{"compound": "Si5C", "space_group": "#119", "system": "neutral vacancy on the carbon sublattice (V_C), 30-atom cell, Si-rich growth conditions", "method": "DFT (PBEsol)", "formation enthalpy [eV]": 1.84}
{"compound": "ZrTiO4", "space_group": "P2/c", "system": "(001) surface, 10.2 Å film", "method": "MACE-MPA-0 (machine-learned potential)", "surface formation energy [J/m²]": 0.94}
{"compound": "silver (Ag)", "space_group": "#12", "system": "(100) slab, slab thickness = 5.9 Å", "method": "DFT (PBE)", "avg. NN distance r_NN [Å]": 2.850, "separation of the film's two opposite outermost atomic planes [Å]": 4.194, "closest atom–atom distance [Å]": 2.850}
{"compound": "HfZrGe2O8", "space_group": "C2", "system": "neutral F interstitial, 24-atom cell", "method": "DFT-LDA", "total spin moment per cell [μ_B]": 1, "largest atomic spin magnetic moment [μ_B]": 0.250}
{"compound": "delafossite silver indium oxide(11-20) slab", "system": "slab thickness = 9.8 Å", "method": "HSEsol", "electron affinity (EA) [eV]": 4.19}
{"compound": "GaAl2(100) slab", "space_group": "#12", "system": "slab thickness = 21.0 Å", "method": "DFT (PBEsol)", "surface formation energy [J/m²]": 0.76}
{"compound": "Hf2ZrS3Se3", "space_group": "P3m1", "system": "Br substituting for S (site 3 of 3), 1 in 12", "method": "PET-OMat-S+D3(BJ) (machine-learned potential)", "energy of substitution [eV]": 0.21}
{"compound": "PdNiSi2", "space_group": "#31", "method": "DFT (PBEsol)", "V/N [Å³ per atom]": 13.3}
{"compound": "molybdenum ditelluride (MoTe2)", "system": "freestanding sheet", "method": "DFT (PBEsol)", "ionization energy [eV]": 4.94}
{"compound": "disilicon dinitride oxide (Si2N2O)", "space_group": "#36", "system": "phosphorus at the oxygen position (P_O), 1 of 6 replaced", "method": "HSE06@PBE", "calculated width of the largest electronic gap close to E_F [eV]": 3.220, "calculated energy separation between the highest filled and lowest empty states [eV]": 2.176, "total spin moment per cell [μ_B]": 1, "largest atomic spin magnetic moment [μ_B]": 0.295}
{"compound": "MgO", "system": "(10-10) film, about 14 Å thick", "method": "DFT-LDA", "ionization energy [eV]": 5.79}
{"compound": "MgCdZn2Se3S", "space_group": "#8", "method": "DFT-LDA", "electron effective mass [m_e]": 0.11}
{"compound": "ZrNi", "system": "(001) film, about 8 Å thick, with Al for the outermost Ni", "method": "DFT (PBE)", "work function [eV]": 4.22}
{"compound": "WMoGeSi3(110) slab", "space_group": "#99", "system": "slab thickness = 4.6 Å", "method": "DFT (PBEsol)", "density of states within about 0.2 eV of the Fermi energy [states/eV per atom]": 0.779}
{"compound": "Ni", "space_group": "Fm-3m", "system": "(001) surface, 8.7 Å film", "method": "DFT (PBEsol)", "surface formation energy [J/m²]": 2.63, "measured": "Ni (Fm-3m): mean surface energy 1.82 J/m²"}
{"compound": "InAl3", "space_group": "P63/mmc", "system": "(0001) surface, 7.7 Å film", "method": "DFT (PBE)", "surface formation energy [J/m²]": 0.49}
{"compound": "AuCu5", "space_group": "P2/m", "method": "EAM (force field)", "V/N [Å³ per atom]": 12.5}
{"compound": "LiAgCl2", "space_group": "R-3m", "system": "neutral Cl vacancy, 28-atom cell", "method": "DFT (PBEsol)", "total spin moment per cell [μ_B]": 0.925, "largest atomic spin magnetic moment [μ_B]": 0.108}
{"compound": "molybdenum diphosphide (MoP2)", "space_group": "#36", "system": "(010) slab, slab thickness = 16.8 Å", "method": "WC", "calculated VBM–CBM gap [eV]": 0.00, "measured": "bulk MoP2 (orthorhombic Cmc21): band gap 0 eV (metallic, no gap)"}
{"compound": "Ru2RhCo2", "space_group": "#160", "method": "PET-OMat-S (machine-learned potential)", "single-crystal elastic constant C44 [GPa]": 120.2, "ν_VRH": 0.234, "speed of sound (longitudinal, polycrystalline) [km s⁻¹]": 5.951, "transverse wave speed c_T in a polycrystalline solid [km s⁻¹]": 3.505, "Debye temperature from elastic constants [K]": 494.6}
{"compound": "CdSnO3", "space_group": "Pnma", "system": "Cu substituting for Cd, 1 in 8", "method": "DFT (PBEsol)", "energy of substitution [eV]": 2.21}
{"compound": "Zr2Se3S3", "space_group": "#6", "system": "freestanding sheet, number of layers: 2", "method": "PBE+D3(BJ)", "remark": "doubtful", "ionization energy [eV]": 5.21}
{"compound": "zinc-blende AlAs", "space_group": "F-43m", "system": "(110) surface, 10.1 Å film", "method": "SCAN", "electron affinity (EA) [eV]": 4.51, "measured": "AlAs (F-43m): electron affinity 3.5 eV (approximate value)"}
{"compound": "rock-salt SrTe", "space_group": "Fm-3m", "system": "(001) surface, 13.4 Å film", "method": "r2SCAN meta-GGA", "electron affinity (EA) [eV]": 2.44, "measured": "SrTe (Fm-3m): electron affinity 2.4 eV (temperature dependence of conductivity and thermionic emission)"}